Computed values

BaSr$_2$Ag$_3$O$_6$ (C2/m)
functional: DFT-PBEsol
formation energy: -1.53 eV per atom

LiNbPtZn (F$\bar{4}$3m)
functional: LAK
formation energy: -0.54 eV per atom

LaZn$_4$Ga$_2$ (Cmmm)
functional: DFT-PBEsol
formation energy: -0.35 eV per atom

Ni5Li2Sn (I4/mmm)
functional: DFT-HSE06
formation energy: 0.01 eV per atom

ZrSe (P$\bar{6}$2m)
functional: MS0
formation energy: -1.07 eV per atom

MnZnCu2Te4 (P-42m)
functional: PET-OMat-S (machine-learned potential)
remark: not the ground state
formation energy: -0.19 eV per atom

Y$_3$Li$_4$Ge$_4$ (Immm)
functional: DFT-PBEsol
formation energy: -0.70 eV per atom

ordered Cd$_{0.75}$Zn$_{0.25}$S$_{0.25}$Te$_{0.75}$ (R3m)
functional: DFT-PBEsol
formation energy: -0.41 eV per atom

Zr$_6$GaSi (P$\bar{6}$m2)
functional: DFT-PBEsol
formation energy: -0.39 eV per atom

Sc4AsSe3 (Cmmm)
functional: SevenNet-l3i5 (machine-learned potential)
formation energy: -1.61 eV per atom

W$_2$NbS$_6$ (P$\bar{6}$m2)
functional: rVV10
formation energy: -0.97 eV per atom

MgGaAlSe2TeS (P1), P1 order with 67% unlike pairs
functional: PET-MAD-S 1.6 (machine-learned potential)
formation energy: -0.99 eV per atom

Na3AlF6 (I4/mmm)
functional: DFT-r2SCAN
formation energy: -3.28 eV per atom
expt.: Na3AlF6 (cryolite, P21/c): formation enthalpy -3307.6 kJ/mol (298 K)

BaAgAuSiTe3Se (P1)
functional: PET-OMat-S (machine-learned potential)
formation energy: -0.59 eV per atom

YInAl$_2$O$_6$ (Cm)
functional: DFT (LDA)
remark: doubtful: it includes the strain energy of another functional's geometry
formation energy: -3.05 eV per atom

SnTiCl$_6$ (Fm$\bar{3}$m)
functional: DFT-PBEsol
formation energy: -1.32 eV per atom

Pd$_2$In$_3$ (P6$_3$/mmc)
functional: DFT-PBEsol
formation energy: -0.36 eV per atom
expt.: Pd2In3 (P-3m1): formation enthalpy -276.1 kJ/mol (powder, 320 K, tin solution calorimetry)

Y$_5$CSe$_4$ (I4/m)
functional: AM05
remark: doubtful: it includes the strain energy of another functional's geometry
formation energy: -1.56 eV per atom

Ge$_2$H$_6$O$_2$S (Cmcm)
functional: rVV10
formation energy: -0.17 eV per atom

Cr$_3$Pt$_{13}$ (Amm2)
functional: PET-OMat-S (machine-learned potential)
remark: not the ground state
formation energy: -0.17 eV per atom

FeV$_2$S$_6$ (C2/m)
functional: optB88-vdW
remark: doubtful: it includes the strain energy of another functional's geometry
formation energy: -1.07 eV per atom

TiTaSTe$_3$ (P3m1)
functional: PET-OMAD-S (machine-learned potential)
remark: doubtful: it includes the strain energy of another functional's geometry
formation energy: -0.68 eV per atom

CsIBr (Cm), Cm order with 25% unlike pairs
functional: DFT-HSE06
formation energy: -1.30 eV per atom

Zr4Ti2WBi (Amm2)
functional: DFT-r2SCAN
formation energy: 0.00 eV per atom

As$_2$SO$_2$ (P1), P1 order with 56% unlike pairs
functional: r2SCAN+D3(BJ)
formation energy: -0.88 eV per atom

Ti$_6$Co$_5$Ni (Immm)
functional: DFT-PBEsol
formation energy: -0.40 eV per atom

HfMn$_2$Ga$_5$ (I4/mmm), spins ferromagnetic
functional: rVV10
remark: doubtful: it includes the strain energy of another functional's geometry
formation energy: -0.20 eV per atom

AlSH (P1)
functional: DFT (LDA)
remark: doubtful: it includes the strain energy of another functional's geometry
formation energy: -0.64 eV per atom

Sn$_2$TeSe$_6$ (C2/m)
functional: rev-vdW-DF2
formation energy: -0.23 eV per atom

InAl$_4$N$_2$P$_3$ (R3m)
functional: r2SCAN+rVV10
remark: doubtful: it includes the strain energy of another functional's geometry
formation energy: -0.65 eV per atom

LaInTeSe (Pm)
functional: PET-MAD-S 1.6 (machine-learned potential)
formation energy: -1.42 eV per atom

V$_3$TeSe$_5$ (Cm)
functional: HSE06+D3(BJ)
remark: doubtful: it includes the strain energy of another functional's geometry
formation energy: -0.71 eV per atom